DFT results

crystal  space group  system  functional  remark  intrinsic resistivity at 300 K [μΩ cm]  experiment
orthorhombic ScZnGaAl intermetallic  No. 47  -  r²SCAN  -  8.5  -
MgSc2Zn  P4mm  -  r²SCAN  -  43.2  -
hexagonal SSbSc₂  No. 187  -  GGA-PBEsol  -  34.0  -
orthorhombic MoAl₂ intermetallic  No. 63  -  r²SCAN  doubtful  43.1  MoAl2 (phase not stated): resistivity 241 μΩ cm (293 K)
ScRuSi  P-62m  -  r²SCAN  -  97.6  -
orthorhombic CNNbTi  No. 25  -  r²SCAN  -  77.8  -
cubic ruthenium rhodium phosphide (RuRhP)  No. 216  -  r²SCAN  -  12.3  -
tetragonal Zr₂AuCd intermetallic  No. 99  -  r²SCAN  -  21.5  -
tetragonal platinum zinc silicide (PtZnSi)  No. 129  -  GGA-PBEsol  -  17.7  -
tetragonal SrRhGa₃ intermetallic  No. 107  -  GGA-PBEsol  -  26.3  -
trigonal strontium lanthanum silver silicide (SrLaAg₂Si₂)  No. 164  -  GGA-PBEsol  -  38.8  -
tetragonal Ir₂PdAl₃ intermetallic  No. 123  in the Ir₂PdGa₃ lattice  r²SCAN  -  6.9  -
orthorhombic CaNiPd intermetallic  No. 74  -  r²SCAN  -  22.6  -
rhombohedral CuAgSn intermetallic  No. 166  -  r²SCAN  -  10.4  -
tetragonal Ni₃In intermetallic  No. 139  -  GGA-PBEsol  -  9.1  Ni3In (P63/mmc): resistivity 201 μΩ cm (film, 90 nm, in the basal plane, 300 K)
orthorhombic B₂Mo₂Ni  -  -  r²SCAN  -  24.0  resistivity 41.5 μΩ cm